Within GGA-PBEsol, the (10$\bar{1}$0) facet of MgZn2-type ZrOs$_{2}$ (4.5 Å thick film) is found to have a density of states within about 0.2 eV of the Fermi level of 1.234 states/eV per atom.
Within HSE06@PBE, the P$_{\mathrm{As}}^{0}$ defect in GaAlPAs in P3m1, trigonal (supercell size: 36 atoms) is found to have a theoretical widest gap near the Fermi level of 1.872 eV and a theoretical gap between filled and empty levels of 1.872 eV.
Within GGA-PBEsol, the (100) facet of PdNiGe$_{2}$ in Pmn2$_{1}$, orthorhombic (5.3 Å thick film) is found to have a mean distance to the nearest neighbour of 2.354 Å, a distance between the film's outermost nuclei of 3.551 Å and a shortest distance between two atoms of 2.296 Å.
The (11$\bar{2}$0) facet of Cd$_{3}$S$_{2}$Se in P3m1, trigonal (8.5 Å thick film) was studied in revPBE, where its ionization energy equals 5.78 eV.
Within DFT-LDA, the (010) facet of In$_{2}$GaN$_{2}$As in Imm2, orthorhombic (5.6 Å thick film) (remark: doubtful: it includes the strain energy of another functional's geometry) is found to have a surface energy of 1.12 J/m2.
Mg$_{4}$Se$_{3}$Te in Cm, monoclinic was studied in SevenNet-l3i5+D3(BJ) (machine-learned potential), where its bulk modulus equals 44 GPa.
Within PBE0@PBE, HfO$_{2}$ in P$\bar{3}$m1, trigonal is found to have a theoretical widest gap near the Fermi level of 7.140 eV and a theoretical gap between filled and empty levels of 7.140 eV. Measurements on HfO2 (phase not stated) find a band gap of 6.07 eV.
YSc2InGa2N6 in Cm was studied in GGA-PBEsol, where its mean electron mass equals 0.43 m_e.
Within r2SCAN+D4, a sheet of LiO4I in I41/a (2 layers) is found to have an electron affinity of 6.26 eV.
The Ti$_{\mathrm{Ta}}^{0}$ defect in TiTaRe$_{2}$ in Fm$\bar{3}$m, cubic (32 atoms per supercell, pure elements as reference) was studied in GGA-PBE, where its defect formation energy equals 0.19 eV.
Ti$_{2}$HfCN$_{2}$ in I4/mmm, tetragonal was studied in PET-MAD-S 1.6 (machine-learned potential), where its shear modulus (Hill average) equals 161.3 GPa, its Young's modulus (Hill average) equals 400.4 GPa, its elastic constant C11 equals 452.1 GPa, its elastic constant C12 equals 201.2 GPa, its elastic constant C13 equals 107.8 GPa and its elastic constant C33 equals 585.2 GPa.
Within PET-MAD-S 1.6 (machine-learned potential), the N$_{\mathrm{i}}^{0}$ defect in Mg$_{2}$AlB$_{6}$ in P6/mmm, hexagonal (36 atoms per supercell, pure elements as reference) is found to have a defect formation energy of 1.50 eV.
Within GGA-PBE, Mg3Al in P63/mmc is found to have an energy of formation of 0.01 eV/atom.
Within HSE, In$_{3}$P$_{2}$As in Imm2, orthorhombic is found to have a theoretical smallest direct gap of 0.897 eV.
Within HSE06@PBE, the (010) facet of Ta$_{2}$O$_{5}$ in Cmmm, orthorhombic (19.7 Å thick film) is found to have a theoretical smallest direct gap of 3.962 eV. Experimentally, bulk Ta2O5 (Amm2) has a band gap of 4.0 eV (powder, diffuse reflectance).
Within GGA-PBEsol, the As$_{\mathrm{Pb}}$ defect in TaPbS$_{2}$ in P6$_{3}$/mmc, hexagonal (1 out of 8) (remark: doubtful) is found to have a density of states within about 0.4 eV of the Fermi level of 0.329 states/eV per atom.